DFT-PBE predicts that the (100) surface of orthorhombic ZnGeN2 [Pna21] (8.2 Å film) (remark: doubtful: it includes the strain energy of another functional's geometry) has a surface energy of 1.56 J/m2.

DFT (LDA) predicts that the (010) facet of C1 N2 Ti2 V1 [#71] (slab thickness = 6.2 Å) (remark: doubtful: it includes the strain energy of another functional's geometry) has a surface energy of 1.86 J/m2.

DFT-PBE predicts that the (010) facet of double perovskite Sr2ZnWO6 [#14] (slab thickness = 8.5 Å) has an ionization potential of 5.78 eV.

DFT-PBEsol gives Heusler LiAg2Sn a density of states within about 0.2 eV of the Fermi level of 0.226 states/eV per atom and a mean Fermi velocity of 12.25 10⁵ m/s.

PBEsol+D3 predicts that the (11-20) facet of Cs1 Lu1 S2 [#194] (slab thickness = 5.9 Å) (remark: doubtful: it includes the strain energy of another functional's geometry) has a surface energy of 0.88 J/m2.

RPBE gives the (010) facet of Al2 As1 Ga2 P3 [#8] (slab thickness = 5.9 Å) an electron affinity of 4.41 eV.

DFT (r2SCAN) gives the (100) facet of MnP-type CrP [#62] (slab thickness = 7.9 Å) (remark: doubtful) a density of states within about 0.2 eV of the Fermi level of 0.926 states/eV per atom.

PBE+D3 gives the P_S defect (site 3 of 3) in S3 Se1 Sn2 [#156] (site fraction 1/12) (remark: doubtful: it includes the strain energy of another functional's geometry) a substitution energy of 1.87 eV.

DFT-PBEsol predicts that the V_In[0] defect in Cu1 In2 [#225] (24-site supercell) has a mean outward shift of the defect site's first shell of neighbours of 0.044 Å and a largest shift of a host atom of 0.103 Å.

HSE06@PBE gives the Ga_C defect in C1 Li1 [#71] (site fraction 1/16) (remark: doubtful) a calculated widest gap near the Fermi level of 1.445 eV.

PBE0@PBE predicts that the (11-20) facet of wurtzite BeO [#186] (slab thickness = 13.5 Å) has a calculated smallest direct gap of 8.372 eV. In the lab, bulk BeO (P63mc) shows a band gap of 10.5 eV (300 K, average over anisotropy).

DFT-PBE predicts that B2 Ba1 O7 Sc2 [#155] has a mean electronic relative permittivity of 2.766, a long-wavelength refractive index (mean over directions) of 1.663 and a birefringence (extraordinary less ordinary index) of -0.008.

DFT-PBE predicts that the (11-20) facet of C2 Pb1 Si1 [#186] (slab thickness = 6.8 Å) has a surface energy of 0.17 J/m2.

r2SCAN+SOC gives the (110) surface of Li2AuGa [F-43m] (8.7 Å film) a density of states within about 0.2 eV of the Fermi level of 0.245 states/eV per atom.

DFT-PBE gives a freestanding sheet of As1 P2 Si3 a mean distance to the nearest neighbour of 2.307 Å, a height between the outermost atoms of 4.838 Å, a lattice constant a of 3.590 Å, a lattice constant b of 20.80 Å, a mean distance from P to its 3 nearest neighbours of 2.296 Å and a mean distance from As to its 3 nearest neighbours of 2.394 Å.

DFT-PBE gives the Cu_Al[0] defect in Al2 Co1 Cu1 [#123] (32 atoms per supercell, pure elements as reference) a formation energy of 0.92 eV.

PET-MAD-S 1.6 (machine-learned potential) predicts that the (001) facet of Hf1 O4 W1 [#4] (slab thickness = 10.4 Å) has a surface energy of 2.31 J/m2.

DFT (r2SCAN) predicts that a freestanding sheet of Fe1 S1 [#129] (5L) (remark: doubtful) has a density of states within about 0.2 eV of the Fermi level of 0.481 states/eV per atom.

DFT-PBE predicts that C1 Nb2 [#164] has a density of states within about 0.4 eV of the Fermi level of 0.502 states/eV per atom.

HSE06@PBE predicts that the (100) surface of Ga2PAs [C2/m] (6.6 Å film) has a calculated band gap of 2.18 eV. In experiments on bulk Ga2PAs (alloy, F-43m), the band gap is 2.0 eV (300 K).

SevenNet-0 (machine-learned potential) predicts that the Zr_Hf defect in C1 Hf1 Mo1 [#156] (site fraction 1/9) has a substitution energy of 0.23 eV.

hybrid DFT (HSE06) gives the (100) facet of As1 In3 P1 Sb1 [#44] (slab thickness = 6.5 Å) an ionization potential of 5.05 eV.

DFT-PBE gives a neutral Ti vacancy (next to 8 Al and 4 Co) in Ti2Co3Al3 [P-4m2] (32-atom cell, from the pure elements) a formation energy of 1.17 eV.

DFT (LDA) predicts that a (100) slab of Co1 Pd1 (roughly 8 Å in thickness, corresponding to a {110} face of the cubic parent) has a magnetic moment of 1.12 μB/atom.